Computed values

KLi2Sb (R-3m, no. 166) by r2SCAN meta-GGA -> cell volume per atom 27.8 A^3/atom
Ba3SrAsSe2I (Pm) by DFT (PBEsol) -> bulk elastic modulus 35 GPa
Mg3La (Pm-3m, no. 221) by DFT-LDA -> cell volume per atom 26.2 A^3/atom [measured: Mg3La (Fm-3m): volume 26.29 Å³/atom (diffraction)]
TaRuBi (F-43m) by PET-MAD-S 1.6+D3(BJ) (machine-learned potential) -> E_f -0.11 eV per atom